Relaxed structures from a DFT study of Se on O's site in HfSiO4 (I41/amd)

They can include metastable forms and reference structures, such as a clean host or a free molecule. Learned potentials proposed many of the starting structures, and made any amorphous part.

A periodic cell (Hf16O63SeSi16, charge +1, net moment 1 μB), relaxed in HSE06 with forces of up to 0.28 eV/Å left:
96
Lattice="6.5812 -6.5812 5.9708 6.5812 6.5812 5.9708 -6.5812 -6.5812 5.9708" pbc="T T T"
Se 0.396 0.348 1.331
O -1.193 -1.743 2.62
O 1.253 -1.891 2.69
Si 0.015 -1.681 3.709
Hf 3.306 1.661 3.756
O 3.261 -0.436 4.113
O 3.361 -2.873 4.157
O 0.029 -0.4 4.714
O -0.033 -2.851 4.837
Si 3.296 -1.639 5.209
Hf 0.021 -4.921 5.251
O 4.569 -4.967 5.648
O 2.122 -4.933 5.642
O -4.49 -4.831 5.582
O 4.522 1.62 5.631
O -2.068 -4.958 5.658
O 2.096 1.615 5.671
O 2.08 -1.647 6.281
O 4.507 -1.603 6.287
Hf 6.54 4.594 6.625
Si -3.304 -4.911 6.698
Si 3.341 -4.937 6.714
Hf 0.001 -1.656 6.69
Hf 6.581 -1.6 6.677
Si 3.317 1.628 6.726
O 0.021 -6.143 7.121
O 0.012 -3.723 7.138
O 6.513 -3.581 7.125
O 6.597 0.373 7.149
O 6.579 2.698 7.109
O -3.469 -6.144 7.764
O 3.365 -6.144 7.801
O -3.276 -3.724 7.795
O 3.315 -3.721 7.784
O 3.324 0.427 7.809
O 3.328 2.851 7.788
Hf -3.3 -8.268 8.203
Hf 3.302 -8.231 8.206
Si 0.002 -4.941 8.199
Hf 3.289 -1.647 8.204
Si 6.596 1.546 8.25
Si 6.591 -4.449 8.443
O -1.215 -8.209 8.595
O 1.221 -8.224 8.599
O -1.214 -1.661 8.584
O 1.213 -1.666 8.596
O 7.793 -1.657 8.647
O 5.36 -1.623 8.646
O -1.224 -4.988 9.256
O 1.211 -4.96 9.278
O 5.384 1.62 9.305
O 7.81 1.622 9.303
O 5.349 -4.728 9.38
O 7.824 -4.551 9.443
Si 0.002 -8.229 9.655
Hf 3.273 -4.929 9.712
Si -0.007 -1.658 9.659
Si 6.574 -1.601 9.718
Hf 3.318 1.647 9.694
Hf 9.878 1.636 9.703
O 3.303 -9.433 10.098
O 3.304 -7.011 10.103
O 3.274 -2.858 10.107
O 9.926 -2.856 10.121
O 3.248 -0.424 10.132
O 9.887 -0.431 10.114
O -0.004 -9.431 10.731
O 0.006 -7.026 10.743
O -0.03 -2.933 10.7
O -0.014 -0.466 10.736
O 6.532 -2.797 10.826
O 6.594 -0.392 10.786
Hf 0.017 -11.471 11.05
Si 3.296 -8.224 11.182
Hf 0.005 -5.017 11.151
Si 3.267 -1.652 11.188
Si 9.876 -1.642 11.186
Hf 6.583 -4.912 11.257
O 4.494 -4.96 11.628
O 2.066 -4.949 11.608
O 2.04 -1.743 12.25
O 2.077 -8.229 12.254
O 4.505 -8.213 12.257
O 11.098 -1.665 12.258
O 4.47 -1.617 12.278
O 8.67 -1.639 12.266
Si 3.28 -4.956 12.691
Hf 6.574 -1.623 12.669
O 6.584 -6.16 13.074
O 6.582 -3.722 13.095
O 3.266 -6.163 13.768
O 3.298 -3.746 13.769
Si 6.588 -4.95 14.143
Hf 3.293 -8.228 14.173
O 5.375 -4.95 15.215
O 7.805 -4.943 15.208

A periodic cell (Hf16O63SeSi16), relaxed in HSE06 with forces of up to 0.39 eV/Å left:
96
Lattice="6.5812 -6.5812 5.9708 6.5812 6.5812 5.9708 -6.5812 -6.5812 5.9708" pbc="T T T"
Se 0.422 0.36 1.297
O -1.21 -1.787 2.636
O 1.253 -1.907 2.701
Si 0.01 -1.684 3.703
Hf 3.296 1.655 3.735
O 3.246 -0.433 4.118
O 3.354 -2.866 4.155
O 0.018 -0.407 4.717
O -0.03 -2.849 4.842
Hf 0.019 -4.92 5.247
Si 3.291 -1.638 5.209
O -2.053 -4.934 5.647
O 2.109 -4.937 5.65
O 4.538 -4.932 5.613
O -4.449 -4.815 5.556
O 4.516 1.618 5.63
O 2.093 1.611 5.672
O 2.077 -1.649 6.281
O 4.502 -1.597 6.286
Hf 6.526 4.631 6.623
Si -3.289 -4.924 6.698
Si 3.34 -4.936 6.709
Hf -0.002 -1.653 6.685
Hf 6.578 -1.605 6.684
Si 3.312 1.626 6.724
O 0.012 -6.143 7.13
O 0.012 -3.722 7.139
O 6.596 0.382 7.146
O 6.579 2.712 7.106
O 6.503 -3.565 7.155
O -3.273 -6.143 7.779
O 3.36 -6.144 7.795
O -3.303 -3.724 7.789
O 3.318 -3.72 7.779
O 3.318 0.424 7.807
O 3.313 2.848 7.786
Hf -3.311 -8.252 8.195
Hf 3.308 -8.232 8.201
Si 0.003 -4.937 8.204
Hf 3.291 -1.647 8.204
Si 6.597 1.562 8.243
Si 6.573 -4.541 8.412
O -1.217 -8.226 8.602
O 1.221 -8.223 8.606
O -1.217 -1.671 8.579
O 1.212 -1.672 8.59
O 5.356 -1.602 8.652
O 7.793 -1.636 8.651
O -1.212 -4.956 9.275
O 1.218 -4.957 9.275
O 5.384 1.623 9.298
O 7.809 1.627 9.301
O 5.342 -4.706 9.411
O 7.802 -4.561 9.454
Si 0.001 -8.234 9.663
Hf 3.283 -4.929 9.712
Si -0.008 -1.665 9.652
Si 6.573 -1.601 9.72
Hf 9.883 1.644 9.706
Hf 3.315 1.652 9.699
O 3.295 -9.423 10.091
O 3.305 -7.007 10.104
O 3.279 -2.858 10.096
O 9.911 -2.858 10.112
O 3.248 -0.43 10.138
O 9.885 -0.434 10.116
O 0.001 -9.43 10.745
O 0 -7.022 10.742
O -0.025 -2.928 10.698
O -0.016 -0.467 10.715
O 6.537 -2.785 10.836
O 6.592 -0.389 10.788
Hf 0.017 -11.485 11.08
Si 3.291 -8.222 11.179
Hf 0.003 -5.003 11.157
Hf 6.584 -4.901 11.247
Si 3.273 -1.664 11.189
Si 9.863 -1.649 11.183
O 4.493 -4.96 11.639
O 2.069 -4.947 11.609
O 2.075 -8.221 12.253
O 4.499 -8.218 12.255
O 2.062 -1.79 12.252
O 11.079 -1.693 12.253
O 4.483 -1.632 12.268
O 8.66 -1.637 12.264
Si 3.278 -4.954 12.697
Hf 6.57 -1.623 12.679
O 6.585 -6.162 13.077
O 6.587 -3.723 13.1
O 3.262 -6.166 13.768
O 3.308 -3.749 13.777
Si 6.588 -4.954 14.15
Hf 3.285 -8.231 14.173
O 5.373 -4.958 15.214
O 7.805 -4.947 15.213

A periodic cell (Hf16O63SeSi16, charge -1, net moment 1 μB), relaxed in HSE06 with forces of up to 0.26 eV/Å left:
96
Lattice="6.5812 -6.5812 5.9708 6.5812 6.5812 5.9708 -6.5812 -6.5812 5.9708" pbc="T T T"
O -1.237 -1.861 2.683
O 1.236 -1.859 2.682
Si -0.001 -1.715 3.716
Hf 3.274 1.649 3.748
O 3.318 -2.861 4.139
O 3.252 -0.434 4.126
O 0 -2.896 4.841
O -0.001 -0.457 4.757
Hf -0.001 -4.996 5.221
Si 3.283 -1.644 5.204
O -4.486 -4.884 5.584
O 4.484 -4.882 5.583
O 4.512 1.636 5.636
O -2.078 -4.955 5.655
O 2.077 -4.955 5.655
O 2.089 1.596 5.698
O 2.078 -1.657 6.287
O 4.502 -1.605 6.265
Hf 6.581 -1.569 6.641
Si -3.319 -4.938 6.709
Si 3.318 -4.938 6.709
Hf 0 -1.683 6.69
Si 3.313 1.628 6.735
Hf 6.581 4.728 6.65
O 6.584 -3.556 7.001
O 0 -6.154 7.113
O 0 -3.737 7.134
O 6.581 0.426 7.112
O 6.581 2.765 7.112
Se 6.577 -6.119 7.407
O -3.332 -6.148 7.791
O 3.331 -6.149 7.79
O -3.326 -3.722 7.783
O 3.325 -3.722 7.783
O 3.319 0.42 7.808
O 3.296 2.843 7.803
Hf -3.317 -8.238 8.196
Hf 3.316 -8.238 8.196
Si 0 -4.948 8.199
Hf 3.298 -1.644 8.2
Si 6.581 1.591 8.227
Si 6.581 -4.181 8.519
O -1.226 -8.202 8.594
O 1.226 -8.202 8.594
O -1.215 -1.671 8.596
O 1.215 -1.671 8.596
O 5.335 -1.546 8.61
O 7.827 -1.545 8.61
O -1.218 -4.956 9.267
O 1.218 -4.956 9.267
O 5.368 1.617 9.292
O 7.793 1.617 9.292
O 5.333 -4.692 9.472
O 7.829 -4.694 9.471
Si 0 -8.211 9.642
Hf 3.307 -4.933 9.718
Si 6.581 -1.771 9.657
Si 0 -1.651 9.666
Hf 3.294 1.642 9.708
Hf 9.868 1.642 9.708
O 3.262 -9.443 10.111
O 3.329 -7.015 10.096
O 3.276 -2.856 10.107
O 9.886 -2.856 10.107
O 3.252 -0.431 10.129
O 9.91 -0.431 10.13
O -0.001 -9.415 10.701
O 0 -6.997 10.725
O 0 -2.908 10.712
O 0 -0.461 10.744
O 6.581 -0.486 10.74
O 6.581 -2.839 10.918
Hf -0.001 -11.477 11.132
Si 3.298 -8.225 11.175
Hf -0.001 -4.963 11.158
Si 3.283 -1.653 11.188
Si 9.88 -1.653 11.189
Hf 6.581 -4.95 11.265
O 2.068 -4.946 11.606
O 4.492 -4.985 11.669
O 2.079 -8.185 12.236
O 4.503 -8.238 12.257
O 2.072 -1.729 12.259
O 11.09 -1.73 12.26
O 4.486 -1.634 12.271
O 8.676 -1.634 12.271
Si 3.267 -4.953 12.705
Hf 6.581 -1.641 12.663
O 6.581 -6.187 13.102
O 6.581 -3.741 13.137
O 3.261 -6.161 13.779
O 3.284 -3.738 13.773
Hf 3.283 -8.226 14.171
Si 6.581 -4.973 14.176
O 5.358 -4.971 15.23
O 7.804 -4.971 15.231

A periodic cell (Hf16O63SeSi16, charge -2), relaxed in HSE06 with forces of up to 0.27 eV/Å left:
96
Lattice="6.5812 -6.5812 5.9708 6.5812 6.5812 5.9708 -6.5812 -6.5812 5.9708" pbc="T T T"
O -1.241 -1.871 2.691
O 1.24 -1.869 2.69
Si -0.001 -1.738 3.72
Hf 3.248 1.651 3.744
O 3.314 -2.863 4.138
O 3.245 -0.434 4.125
O 0 -2.928 4.836
O -0.001 -0.49 4.771
Hf 0 -5.07 5.201
Si 3.279 -1.645 5.199
O -4.476 -4.883 5.586
O 4.475 -4.88 5.585
O 4.505 1.649 5.632
O -2.075 -4.961 5.654
O 2.074 -4.961 5.653
O 2.087 1.598 5.702
O 4.501 -1.601 6.249
O 2.08 -1.661 6.283
Hf 6.581 -1.563 6.647
Hf 6.582 4.766 6.647
Si -3.315 -4.935 6.71
Si 3.314 -4.935 6.71
Hf 0 -1.702 6.686
Si 3.311 1.637 6.733
O 6.585 -3.57 6.975
O 0 -6.16 7.113
O 0 -3.745 7.134
O 6.581 0.455 7.071
O 6.581 2.784 7.118
Se 6.576 -6.117 7.43
O -3.326 -6.145 7.789
O 3.325 -6.145 7.789
O -3.334 -3.717 7.78
O 3.333 -3.718 7.781
O 3.3 0.432 7.804
O 3.295 2.847 7.804
Hf -3.318 -8.234 8.196
Hf 3.317 -8.234 8.196
Si 0 -4.951 8.197
Hf 3.32 -1.629 8.194
Si 6.581 1.592 8.213
O -1.23 -8.2 8.602
O 1.229 -8.2 8.603
Si 6.582 -4.004 8.586
O -1.219 -1.675 8.597
O 1.218 -1.675 8.597
O 5.315 -1.417 8.582
O 7.847 -1.416 8.583
O -1.221 -4.956 9.263
O 1.22 -4.957 9.263
O 5.368 1.602 9.28
O 7.794 1.602 9.281
O 5.339 -4.73 9.472
O 7.822 -4.732 9.471
Si -0.001 -8.215 9.645
Si 6.581 -1.925 9.58
Hf 3.332 -4.93 9.717
Si 0 -1.655 9.659
Hf 3.288 1.64 9.709
Hf 9.873 1.641 9.707
O 3.265 -9.445 10.11
O 3.337 -7.015 10.095
O 3.308 -2.847 10.104
O 9.853 -2.847 10.103
O 3.239 -0.425 10.135
O 9.925 -0.425 10.136
O -0.001 -9.42 10.695
O -0.001 -6.997 10.722
O 0 -2.905 10.707
O 6.581 -0.55 10.731
O 0 -0.466 10.74
O 6.581 -2.861 11.005
Hf 0 -11.485 11.167
Si 3.302 -8.226 11.17
Hf 0.001 -4.953 11.156
Si 3.289 -1.648 11.188
Si 9.873 -1.648 11.188
Hf 6.581 -4.96 11.268
O 2.076 -4.933 11.603
O 4.494 -4.983 11.674
O 2.079 -8.18 12.219
O 4.501 -8.243 12.254
O 2.077 -1.737 12.254
O 11.085 -1.739 12.254
O 4.476 -1.623 12.283
O 8.686 -1.623 12.283
Si 3.27 -4.944 12.705
Hf 6.581 -1.654 12.658
O 6.581 -6.2 13.111
O 6.581 -3.755 13.177
O 3.281 -6.149 13.776
O 3.285 -3.734 13.774
Hf 3.26 -8.21 14.163
Si 6.581 -4.993 14.195
O 5.357 -4.991 15.246
O 7.805 -4.991 15.246

A periodic cell (Hf16O63SeSi16, charge +5, net moment 1 μB), relaxed in DD-RSH-CAM with forces of up to 0.13 eV/Å left:
96
Lattice="6.5812 -6.5812 5.9708 6.5812 6.5812 5.9708 -6.5812 -6.5812 5.9708" pbc="T T T"
O -1.185 -1.572 2.553
O 1.179 -1.649 2.581
Si -0.005 -1.669 3.681
Hf 3.435 1.366 3.891
O 3.254 -2.94 4.124
O 3.306 -0.582 4.165
O -0.029 -2.876 4.75
O 0.041 -0.478 4.769
Hf -0.042 -4.918 5.25
Si 3.282 -1.788 5.239
O 2.082 -4.975 5.616
O 4.541 -4.947 5.598
O -4.731 -5.031 5.731
O -2.242 -4.834 5.706
O 2.131 1.532 5.709
O 4.541 1.576 5.682
O 4.502 -1.751 6.287
O 2.086 -1.721 6.311
Hf 6.537 -1.556 6.643
Si 3.3 -4.965 6.673
Si -3.474 -4.944 6.748
Hf 0.035 -1.674 6.68
Hf 6.568 4.699 6.674
Si 3.329 1.594 6.771
O -0.06 -6.114 7.138
O -0.011 -3.72 7.11
O 6.617 0.407 7.129
O 6.567 2.769 7.133
O 3.355 -6.181 7.734
O 6.858 -3.678 7.674
O -3.294 -6.121 7.836
O 3.334 -3.78 7.78
O 3.333 0.399 7.837
O 3.331 2.817 7.813
Se 6.242 -5.263 7.928
Hf -3.312 -8.274 8.172
Hf 3.267 -8.262 8.181
Si -0.02 -4.906 8.197
Hf 3.258 -1.668 8.223
Si 6.563 1.582 8.234
O -1.22 -8.268 8.641
O 1.178 -8.239 8.64
O -1.209 -1.677 8.64
O 7.834 -1.691 8.609
O 1.188 -1.611 8.634
O 5.379 -1.524 8.56
Si 8.074 -3.375 8.996
O 5.383 -5.08 9.32
O 1.186 -4.963 9.261
O -1.214 -4.879 9.283
O 5.369 1.593 9.322
O 7.762 1.563 9.296
O 7.967 -4.966 9.418
Si -0.02 -8.253 9.716
Hf 3.213 -4.955 9.669
Si 0.002 -1.648 9.719
Si 6.503 -1.543 9.662
Hf 3.304 1.627 9.7
Hf 9.811 1.627 9.665
O 9.489 -2.939 10.048
O 3.253 -9.445 10.096
O 3.291 -7.031 10.067
O 3.309 -2.853 10.086
O 9.877 -0.507 10.059
O 3.278 -0.434 10.146
O 6.851 -3.017 10.268
Hf -0.047 -11.532 10.849
O -0.008 -9.445 10.828
O -0.052 -7.03 10.766
O 0.024 -2.892 10.758
O 6.532 -0.504 10.839
O -0.048 -0.468 10.858
Si 3.27 -8.226 11.147
Hf 6.628 -5.052 11.203
Hf 0.042 -4.964 11.172
Si 3.286 -1.66 11.186
Si 9.769 -1.691 11.156
O 4.516 -4.912 11.548
O 2.091 -4.931 11.568
O 2.075 -8.172 12.238
O 4.497 -8.226 12.231
O 11.029 -1.805 12.16
O 2.068 -1.667 12.255
O 4.507 -1.699 12.254
O 8.601 -1.649 12.264
Si 3.313 -4.885 12.619
Hf 6.555 -1.572 12.798
O 6.594 -3.716 12.948
O 6.561 -6.163 13.042
O 3.303 -6.093 13.704
O 3.254 -3.727 13.73
O 2.849 -10.245 13.807
Hf 3.431 -8.048 14.044
Si 6.577 -4.907 14.034
O 5.361 -4.917 15.107
O 7.763 -4.916 15.142

A periodic cell (Hf16O63SeSi16, charge +4), relaxed in DD-RSH-CAM with forces of up to 0.11 eV/Å left:
96
Lattice="6.5812 -6.5812 5.9708 6.5812 6.5812 5.9708 -6.5812 -6.5812 5.9708" pbc="T T T"
O 1.176 -1.697 2.598
O -1.2 -1.606 2.567
Si -0.015 -1.673 3.686
Hf 3.434 1.383 3.928
O 3.22 -2.921 4.117
O 3.313 -0.572 4.18
O -0.049 -2.873 4.768
O 0.04 -0.484 4.772
Si 3.274 -1.783 5.246
Hf -0.073 -4.916 5.26
O 4.408 -4.94 5.473
O 2.011 -4.967 5.635
O -4.743 -5.02 5.724
O -2.264 -4.842 5.717
O 4.546 1.585 5.714
O 2.131 1.519 5.758
O 4.495 -1.758 6.294
O 2.078 -1.713 6.318
Si 3.267 -4.963 6.652
Hf 0.024 -1.667 6.685
Hf 6.539 -1.582 6.669
Hf 6.566 4.722 6.698
Si -3.501 -4.945 6.763
Si 3.33 1.593 6.802
O -0.037 -3.717 7.127
O 6.604 0.402 7.139
O 6.561 2.773 7.136
O -0.082 -6.119 7.155
O 3.326 -6.184 7.712
O 6.919 -3.653 7.703
O -3.302 -6.123 7.848
Se 6.216 -5.281 7.785
O 3.313 -3.776 7.761
O 3.317 2.821 7.835
O 3.335 0.395 7.864
Hf -3.325 -8.263 8.184
Hf 3.26 -8.258 8.188
Si -0.021 -4.907 8.211
Hf 3.254 -1.672 8.23
Si 6.535 1.584 8.237
O 7.836 -1.674 8.631
O 1.182 -1.61 8.645
O 5.373 -1.524 8.572
O -1.229 -8.273 8.652
O 1.168 -8.247 8.65
O -1.216 -1.671 8.653
Si 8.063 -3.389 8.993
O 5.376 -5.078 9.26
O 1.196 -4.961 9.261
O -1.203 -4.878 9.308
O 5.341 1.6 9.327
O 7.732 1.565 9.3
O 8.03 -4.928 9.501
Hf 3.257 -4.956 9.646
Si -0.03 -8.257 9.728
Si -0.004 -1.648 9.73
Si 6.503 -1.541 9.672
Hf 3.265 1.628 9.73
Hf 9.781 1.637 9.653
O 3.238 -9.442 10.113
O 3.287 -7.033 10.066
O 3.305 -2.852 10.087
O 9.511 -2.911 10.054
O 9.857 -0.492 10.061
O 3.267 -0.438 10.159
O 6.844 -3.003 10.292
O -0.029 -9.45 10.841
O -0.052 -7.036 10.779
O 0.023 -2.885 10.774
O 6.513 -0.499 10.849
Hf -0.122 -11.535 10.884
O -0.064 -0.466 10.865
Si 3.263 -8.219 11.157
Hf 6.632 -5.052 11.158
Hf 0.053 -4.965 11.18
Si 3.28 -1.665 11.194
Si 9.765 -1.676 11.162
O 4.52 -4.91 11.534
O 2.097 -4.932 11.565
O 2.069 -8.164 12.248
O 4.489 -8.218 12.239
O 11.022 -1.786 12.172
O 2.062 -1.665 12.263
O 4.5 -1.701 12.26
O 8.594 -1.646 12.269
Si 3.32 -4.885 12.612
Hf 6.547 -1.581 12.802
O 6.551 -6.164 13.039
O 6.588 -3.715 12.95
O 3.301 -6.093 13.697
O 3.255 -3.721 13.719
O 2.875 -10.239 13.817
Si 6.57 -4.91 14.035
Hf 3.421 -8.051 14.063
O 5.345 -4.915 15.099
O 7.739 -4.922 15.163

A periodic cell (Hf16O63SeSi16, charge +3, net moment 1 μB), relaxed in DD-RSH-CAM with forces of up to 0.16 eV/Å left:
96
Lattice="6.5812 -6.5812 5.9708 6.5812 6.5812 5.9708 -6.5812 -6.5812 5.9708" pbc="T T T"
O 1.185 -1.762 2.642
O -1.243 -1.883 2.709
Si -0.005 -1.761 3.736
Hf 3.398 1.528 3.863
O 3.242 -2.873 4.116
O 3.277 -0.494 4.162
O 0.041 -0.525 4.782
O 0.02 -2.915 4.853
Si 3.262 -1.706 5.226
Hf -0.04 -4.936 5.268
O 4.439 -4.861 5.54
O 2.037 -4.948 5.641
O -4.635 -5.04 5.66
O -2.189 -4.837 5.719
O 2.11 1.58 5.669
O 4.528 1.596 5.696
O 2.081 -1.688 6.326
O 4.481 -1.691 6.271
Hf 6.53 -1.552 6.61
Si -3.438 -4.954 6.73
Si 3.269 -4.935 6.676
Hf 0.032 -1.659 6.735
Si 3.298 1.605 6.758
Hf 6.578 4.725 6.754
O 6.639 0.423 7.136
O 6.574 2.765 7.145
O -0.039 -6.115 7.151
O -0.006 -3.712 7.162
O 6.823 -3.487 7.263
O 3.291 -6.179 7.722
Se 6.015 -5.911 7.69
O -3.265 -6.109 7.83
O 3.32 -3.764 7.792
O 3.284 0.411 7.829
O 3.285 2.814 7.819
Hf 3.276 -8.287 8.211
Hf -3.312 -8.245 8.195
Si 0.001 -4.909 8.224
Hf 3.278 -1.654 8.222
Si 6.561 1.58 8.25
O -1.221 -8.215 8.62
O 1.185 -8.202 8.62
Si 7.755 -3.519 8.567
O 5.386 -1.453 8.552
O 7.868 -1.769 8.673
O -1.171 -1.607 8.665
O 1.213 -1.587 8.677
O 5.388 -5.309 9.182
O 1.212 -4.954 9.284
O -1.198 -4.875 9.298
O 7.949 -4.939 9.309
O 5.362 1.583 9.334
O 7.763 1.567 9.31
Si -0.02 -8.188 9.683
Hf 3.269 -4.964 9.659
Si 6.508 -1.595 9.654
Hf 3.259 1.629 9.718
Hf 9.839 1.659 9.675
Si 0.023 -1.584 9.768
O 3.31 -7.049 10.08
O 6.675 -3.135 10.108
O 3.332 -2.855 10.098
O 9.859 -2.885 10.091
O 9.884 -0.455 10.111
O 3.199 -9.457 10.151
O 3.299 -0.44 10.151
O -0.037 -6.976 10.736
O -0.019 -9.385 10.757
O 0.027 -2.843 10.795
O 6.568 -0.571 10.849
O -0.036 -0.405 10.9
Hf -0.066 -11.425 11.035
Hf 6.625 -5.079 11.113
Si 3.272 -8.224 11.191
Hf 0.046 -4.93 11.195
Si 3.3 -1.663 11.198
Si 9.86 -1.682 11.185
O 4.534 -4.928 11.523
O 2.117 -4.931 11.58
O 8.632 -1.707 12.241
O 4.498 -8.262 12.277
O 2.086 -8.106 12.272
O 2.089 -1.652 12.282
O 4.524 -1.691 12.255
O 11.065 -1.71 12.276
Si 3.341 -4.904 12.63
Hf 6.58 -1.59 12.786
O 6.571 -6.135 13.049
O 6.586 -3.708 12.958
O 3.342 -6.102 13.73
O 3.297 -3.723 13.724
O 2.812 -10.254 13.77
Si 6.575 -4.891 14.077
Hf 3.425 -8.087 14.151
O 5.374 -4.887 15.171
O 7.749 -4.893 15.199

A periodic cell (Hf16O63SeSi16, charge +2), relaxed in DD-RSH-CAM with forces of up to 0.27 eV/Å left:
96
Lattice="6.5812 -6.5812 5.9708 6.5812 6.5812 5.9708 -6.5812 -6.5812 5.9708" pbc="T T T"
O 1.157 -1.585 2.585
O -1.236 -1.854 2.692
Si -0.012 -1.659 3.717
Hf 3.301 1.639 3.735
O 3.336 -2.893 4.14
O 3.282 -0.468 4.127
O 0.084 -2.844 4.811
O -0.046 -0.409 4.75
Hf 0.008 -4.911 5.242
Si 3.305 -1.672 5.21
O -4.469 -4.973 5.63
O -2.059 -4.926 5.642
O 2.264 -4.925 5.57
O 2.079 1.621 5.65
O 4.49 1.632 5.619
O 4.785 -5.229 6.107
O 4.514 -1.675 6.285
O 2.103 -1.646 6.285
Hf 6.631 4.656 6.601
Si -3.262 -4.941 6.716
Hf 0.017 -1.639 6.695
Hf 6.598 -1.581 6.692
Si 3.291 1.62 6.705
Si 3.242 -4.979 6.815
O 0.05 -6.116 7.114
O 0.044 -3.727 7.12
O 6.708 -3.595 7.115
O 6.556 0.412 7.133
O 6.588 2.745 7.094
Se 5.803 -6.184 7.282
O -3.306 -6.143 7.787
O -3.296 -3.74 7.782
O 3.296 -3.74 7.805
O 3.327 0.424 7.785
O 3.285 2.815 7.791
O 3.144 -6.169 7.866
Hf 3.275 -8.294 8.223
Hf -3.283 -8.213 8.196
Si 0.009 -4.925 8.2
Hf 3.305 -1.642 8.203
Si 6.56 1.589 8.214
Si 6.557 -4.454 8.425
O -1.211 -8.203 8.601
O 1.2 -8.245 8.609
O -1.193 -1.651 8.606
O 5.399 -1.654 8.646
O 1.22 -1.631 8.59
O 7.808 -1.603 8.641
O -1.212 -4.951 9.255
O 1.19 -4.928 9.296
O 7.786 -4.84 9.328
O 5.381 1.648 9.294
O 7.771 1.633 9.269
O 5.353 -4.508 9.464
Hf 9.804 1.623 9.58
Si -0.008 -8.223 9.665
Si 0.02 -1.635 9.662
Si 6.609 -1.591 9.72
Hf 3.336 1.631 9.675
Hf 3.25 -4.921 9.763
O 3.242 -9.458 10.128
O 3.339 -7.034 10.12
O 9.863 -2.854 10.092
O 3.24 -2.839 10.12
O 3.306 -0.431 10.11
O 9.93 -0.425 10.129
O -0.003 -9.43 10.734
O 0.025 -2.889 10.708
O 0.002 -7.03 10.75
O 6.663 -2.779 10.825
O 0.045 -0.448 10.754
O 6.594 -0.38 10.779
Hf 0.164 -11.445 11.05
Hf -0.025 -4.992 11.14
Si 3.305 -8.238 11.191
Si 9.881 -1.661 11.179
Si 3.303 -1.636 11.182
Hf 6.569 -4.898 11.263
O 2.055 -4.958 11.6
O 4.468 -4.959 11.637
O 11.093 -1.753 12.24
O 4.51 -8.265 12.264
O 2.096 -8.207 12.261
O 2.09 -1.651 12.253
O 4.499 -1.636 12.263
O 8.69 -1.633 12.27
Si 3.255 -4.951 12.673
Hf 6.601 -1.618 12.675
O 6.544 -6.137 13.108
O 6.539 -3.725 13.115
O 3.236 -3.741 13.742
O 3.26 -6.147 13.755
Hf 3.307 -8.252 14.171
Si 6.542 -4.936 14.174
O 7.793 -4.934 15.209
O 5.366 -4.927 15.303

A periodic cell (Hf16O63SeSi16, charge +1, net moment 1 μB), relaxed in DD-RSH-CAM with forces of up to 0.27 eV/Å left:
96
Lattice="6.5812 -6.5812 5.9708 6.5812 6.5812 5.9708 -6.5812 -6.5812 5.9708" pbc="T T T"
O -1.187 -1.749 2.627
O 1.245 -1.868 2.69
Si 0.015 -1.686 3.712
Hf 3.311 1.664 3.757
O 3.272 -0.443 4.119
O 3.352 -2.863 4.155
O 0.025 -0.415 4.719
O -0.027 -2.85 4.836
Si 3.298 -1.641 5.21
Hf 0.017 -4.924 5.254
O 4.56 -4.952 5.643
O -4.492 -4.855 5.59
O 2.129 -4.936 5.645
O 4.517 1.622 5.634
O -2.082 -4.956 5.656
O 2.108 1.617 5.674
O 2.09 -1.648 6.278
O 4.502 -1.609 6.286
Hf 6.545 4.574 6.615
Si -3.307 -4.916 6.7
Si 3.342 -4.935 6.713
Hf 0.003 -1.66 6.689
Hf 6.58 -1.593 6.682
Si 3.32 1.628 6.727
O 0.017 -6.138 7.124
O 0.01 -3.735 7.136
O 6.581 2.691 7.114
O 6.529 -3.563 7.158
O 6.596 0.38 7.152
Se 6.905 -6.223 7.291
O -3.454 -6.134 7.769
O 3.375 -6.138 7.795
O -3.282 -3.73 7.789
O 3.319 -3.729 7.784
O 3.323 0.433 7.807
O 3.331 2.841 7.79
Hf -3.3 -8.265 8.206
Hf 3.303 -8.235 8.205
Si 0.004 -4.942 8.198
Hf 3.292 -1.648 8.203
Si 6.593 1.546 8.25
Si 6.594 -4.433 8.46
O -1.205 -8.215 8.595
O 1.214 -8.225 8.599
O -1.205 -1.667 8.581
O 1.207 -1.672 8.592
O 5.367 -1.616 8.655
O 7.788 -1.645 8.656
O -1.211 -4.981 9.258
O 1.206 -4.961 9.274
O 5.389 1.615 9.304
O 7.799 1.618 9.303
O 5.359 -4.717 9.392
O 7.819 -4.569 9.447
Si 0.003 -8.228 9.654
Hf 3.275 -4.926 9.712
Si -0.005 -1.664 9.653
Si 6.576 -1.594 9.722
Hf 3.317 1.643 9.695
Hf 9.871 1.637 9.703
O 3.297 -9.427 10.103
O 3.303 -7.019 10.102
O 3.272 -2.852 10.111
O 9.921 -2.85 10.121
O 3.25 -0.436 10.131
O 9.894 -0.438 10.118
O -0.001 -9.421 10.73
O 0.006 -7.031 10.739
O -0.022 -2.929 10.696
O -0.012 -0.475 10.719
O 6.542 -2.785 10.822
O 6.592 -0.397 10.791
Hf 0.009 -11.459 11.016
Hf 0.006 -5.018 11.147
Si 3.295 -8.223 11.182
Si 3.268 -1.653 11.19
Si 9.881 -1.644 11.186
Hf 6.585 -4.912 11.261
O 2.073 -4.952 11.607
O 4.485 -4.959 11.632
O 2.046 -1.734 12.247
O 2.085 -8.223 12.254
O 4.497 -8.214 12.254
O 11.097 -1.679 12.253
O 4.462 -1.621 12.277
O 8.684 -1.638 12.266
Si 3.277 -4.956 12.692
Hf 6.577 -1.623 12.67
O 6.585 -6.153 13.074
O 6.583 -3.732 13.089
O 3.266 -6.154 13.768
O 3.286 -3.753 13.767
Si 6.587 -4.95 14.138
Hf 3.293 -8.227 14.174
O 5.378 -4.945 15.202
O 7.797 -4.94 15.199
